DFT results

formula	space group	case	method	remark	result	lab value
Bi1 Sb1 Se3	-	atomically thin sheet, two stacked monolayers, same orientation, selenium above deeper-lying selenium	DFT (LDA)	doubtful	electron affinity χ 5.38 eV	-
tungsten(IV) telluride	-	atomically thin sheet, 180°-twisted bilayer with Te in the hollow position	rev-vdW-DF2	-	a-axis lattice constant 3.537 Å; ⟨dNN⟩ 2.735 Å; separation of the outermost nuclei along the surface normal 10.92 Å; center-to-center interlayer distance 7.280 Å	-
Sr4As2O	I4/mmm	-	MACE-MPA-0+D3(BJ) (machine-learned potential)	-	volume per atom 27.0 Å^3/atom	-
La1 Na1 O6 Sn1 Ti1	P4mm	m/n superlattice, m = 1, n = 1	DFT-PBE	doubtful: it includes the strain energy of another functional's geometry	heat of formation -2.53 eV atom⁻¹	-
CsRbCa2Y2Te6	C2/m	2 + 2 superlattice	DFT-PBE	-	computed energy band gap 1.41 eV	-
As3 Ga2 In4 Sb3	P4̄m2	m/n superlattice, m = 1, n = 1	DFT-PBE	-	heat of formation -0.17 eV atom⁻¹	-
lead cadmium selenide (Pb₃CdSe₄)	R3̄m	-	DFT-PBEsol	-	volume per atom 26.8 Å^3/atom	-
face-centered cubic palladium	-	-	DFT-r2SCAN	-	Drude plasma energy ħω_p averaged over directions 7.121 eV; direction-averaged resistivity scaling figure of merit (ρ0λ) 4.557 10⁻¹⁶ Ω m²	plasma energy = 5.46 eV (Drude fit by eye to infrared optical constants)